Simulation summary

We ran DFT (r2SCAN) on Ga3AsS2 (space group P3m1) and found that its V/N is 23 Å³ per atom.
We ran DFT (r2SCAN) on cubic CuPt7Sc4Zr4 (space group No. 215) and found that its V/N is 18 Å³ per atom.
We ran r²SCAN+rVV10 on rhombohedral K2Li2P4Th3 (space group No. 166) and found that its V/N is 27 Å³ per atom.
When tetragonal O2Sm2Te (space group No. 139) is calculated with DFT (r2SCAN), the V/N is 20 Å³ per atom. Experiment gives it a volume of 20.23 Å³/atom (diffraction).
When rock-salt SnTe (space group Fm-3m) is calculated with vdW-DF-cx, the V/N is 31 Å³ per atom. In the lab, it shows a volume of 31.55 Å³/atom (diffraction).
We ran DFT (r2SCAN) on hexagonal Al3Mg5Pd (space group No. 189) and found that its V/N is 19 Å³ per atom.
We ran DFT (r2SCAN) on rhombohedral Cs2O7Tl2V2 (space group No. 166) and found that its V/N is 22 Å³ per atom.
We ran DFT (r2SCAN) on orthorhombic Pd2PtTl3 (space group No. 66) and found that its V/N is 22 Å³ per atom.